| Formula | Symmetry | Case | Functional | Remark | V/N [Å³/atom] | experiment |
|---|---|---|---|---|---|---|
| orthorhombic ordered Sc0.75Al0.25N | Imm2, No. 44 | - | DFT (PBEsol) | - | 12.3 | - |
| orthorhombic WHfO5 | Pmn21, No. 31 | at 16 GPa | TPSS | - | 13.4 | - |
| Hf5CuSn3 | P63/mcm | -1.2% uniaxial strain along [0001] | DFT (PBEsol) | - | 19.7 | - |
| tetragonal RuTiSr2O6 | P4/mmm, No. 123 | +1.5% equibiaxial strain in (001) | optB88-vdW | - | 12.5 | - |
| rhombohedral NaLuH2F2 | R3m, No. 160 | - | PBE+D3(BJ) | - | 12.8 | - |
| monoclinic AuCsBr2Cl | Cm, No. 8 | +1% equibiaxial strain in (100) | PET-OMat-S+D3(BJ) (machine-learned potential) | - | 33.3 | - |
| monoclinic MnCr2S4 (manganese thiochromite) | C2/m, No. 12 | - | CHGNet 0.3.0 (machine-learned potential) | - | 17.6 | MnCr2S4 (Fd-3m): volume 18.45 Å³/atom (diffraction) |
| monoclinic ordered Si2Ge0.5Sn0.5C | Pm, No. 6 | Pm ordering, 57% unlike pairs | SevenNet-l3i5 (machine-learned potential) | doubtful: it relaxed to a cell whose proportions differ from the given one's by over 8% | 16.8 | - |
| rhombohedral BiCuSeTe | R3m, No. 160 | - | PBE+D3(BJ) | - | 30.7 | - |
| chalcopyrite copper indium sulfide | I-42d, No. 122 | - | WC | - | 21.2 | volume 21.22 Å³/atom (diffraction) |
| cubic TiO2 (titanium dioxide) | Fd-3m, No. 227 | +2.25% equibiaxial strain in (001) | GFN1-xTB (tight binding) | - | 21.4 | unstrained TiO2 (P42/mnm): volume 10.39 Å³/atom (diffraction) |
| trigonal In4Cu7Pd | P-3m1, No. 164 | -1% [11-20] uniaxial strain | PET-OMAD-S (machine-learned potential) | - | 14.8 | - |
| WMo3S5Se3 | Cm | - | PET-MAD-S 1.6+D3(BJ) (machine-learned potential) | - | 18.8 | - |
| trigonal Zr2GeO6 | P-3m1, No. 164 | - | rigid-ion Morse (force field) | - | 10.4 | - |
| tetragonal ZnAg2GeS4 | I-4, No. 82 | +1.5% equibiaxial strain in (001) | PET-OMat-S (machine-learned potential) | - | 22.2 | - |
| Os4AlGaO8 | F-43m | - | PET-OMat-S (machine-learned potential) | - | 11.8 | - |
| trigonal TaC (tantalum carbide) | P3m1, No. 156 | at 6 GPa | r2SCAN meta-GGA | - | 13.6 | TaC (Fm-3m) at ambient pressure: volume 11.04 Å³/atom (diffraction) |
| orthorhombic ZnAgF3 | Pnma, No. 62 | - | r2SCAN meta-GGA | - | 12.4 | ZnAgF3 (Pm-3m): volume 11.77 Å³/atom (diffraction) |
| hexagonal InAuLa | P-62m, No. 189 | - | DFT (PBEsol) | - | 24.5 | volume 24.79 Å³/atom (diffraction) |
| rhombohedral NbZrC2 | R-3m, No. 166 | - | DFT (PBEsol) | - | 11.8 | - |
| trigonal AuKSeO6 | P312, No. 149 | at 12 GPa | SevenNet-0 (machine-learned potential) | - | 12.9 | - |
| tetragonal TlNi2Se2 | I4/mmm, No. 139 | - | DFT (PBEsol) | - | 19.1 | volume 20.28 Å³/atom (diffraction) |
| rhombohedral Bi2PbS2Te2 | R3m, No. 160 | - | rev-vdW-DF2 | - | 29.5 | - |
| WMo | Imma | started as C2/m | EAM (force field) | - | 15.9 | - |